DFT results

RuAg in Pm-3m by r2SCAN => average DOS within approximately ±0.2 eV of the Fermi level 1.511 states/eV per atom, average vF 3.640 10⁵ m/s
rhombohedral HfZrSnS6 in R3, under an applied pressure of 0.5 GPa by r²SCAN+SOC => calculated minimum vertical band gap 1.315 eV
tetragonal TiNi2Si2 in I4/mmm by HSE06 => bulk modulus B0 183 GPa
tetragonal LiBa2CuO4 in P4/mmm by HSEsol => elastic modulus C44 51.82 GPa, ω_max(Γ) of the simulation cell 581.8 1/cm, Hill-averaged Poisson ratio 0.326, polycrystalline longitudinal sound velocity 5.040 km s⁻¹, vt (polycrystal) 2.561 km s⁻¹, θD from the mean sound velocity 349.0 K
hexagonal WSi2 in P6222, +2% biaxial strain in the (10-10) plane, other dimensions held by B3PW91 => calculated minimum vertical band gap 1.454 eV
gray tin (tin), uniaxial strain ∥ [110]: -2% by r2SCAN => average DOS within approximately ±0.2 eV of the Fermi level 0.033 states/eV per atom, strain energy per atom 2.995 meV atom⁻¹, uniaxial stress σ (positive in tension) -1.325 GPa
rutile-type iridium oxide, uniaxial strain ∥ [110]: +2% by SevenNet-0 (machine-learned potential) => cell volume per atom 11.1 A^3/atom [expt.: unstrained IrO2 (P42/mnm): volume 10.68 Å³/atom (diffraction)]
cubic Sn3PbTe4 in Pm-3m by SG4 => formation energy -0.31 eV per atom
Mg2SeTe in P3m1 by r2SCAN (remark: without LO-TO splitting) => maximum zone-center phonon frequency (no LO-TO splitting) 296 1/cm
TiSi3C4 in P3m1, +0.8% uniaxial strain along [1-100] by M08-HX => calculated minimum vertical band gap 4.446 eV
ZrCuSiP in P4/nmm by LDA => cell volume per atom 14.6 A^3/atom
rhombohedral cesium hexafluoroosmate(V) in R-3m by HSE12 => magnetization M 0.38 μB per atom
AuAgCu2 in P4/mmm by PBEsol => θD from the mean sound velocity 252.6 K
Sr4Au4As3P in Imm2, -1.5% biaxial strain in the (001) plane by r2SCAN => strain energy per atom 2.680 meV atom⁻¹, half-trace of the in-plane stress tensor (compression negative) -1.133 GPa
orthorhombic Sr2Ru2NiIrAs4 in C222 by r2SCAN => average DOS within approximately ±0.2 eV of the Fermi level 0.550 states/eV per atom
γ-Ge3N4 in Fd-3m, +1% uniaxial strain along [001] by GW (G0W0 from HSE06) => calculated VBM–CBM gap 3.54 eV
tetragonal Sn3Ge2Pb in I-4m2 by HSE06 => average DOS within approximately ±0.2 eV of the Fermi level 0.047 states/eV per atom
tetragonal K2CdSnS4 in I-42m by SCAN0 => calculated VBM–CBM gap 4.24 eV [expt.: K2CdSnS4 (monoclinic): band gap 2.2 eV]
monoclinic Ba4Tl3InBi2As2 in Cm by MACE-MPA-0+D3(BJ) (machine-learned potential) => bulk modulus B0 32 GPa
tetragonal MnNiCu2 in I4/mmm by LDA => magnetization M 1.01 μB per atom
Mg2HgZnTe4 in Pmm2 by MACE-MPA-0 (machine-learned potential) => cell volume per atom 34.1 A^3/atom
tetragonal MgNi2Ga in P4/mmm, in the MgPt2Ga lattice by HSE06 => magnetization M 0.14 μB per atom
tetragonal TaAgAl in I4mm by PBEsol => calculated VBM–CBM gap 0.00 eV
KCuSe in Cmcm, on the lattice of KCuS by HSE06 => calculated minimum vertical band gap 3.027 eV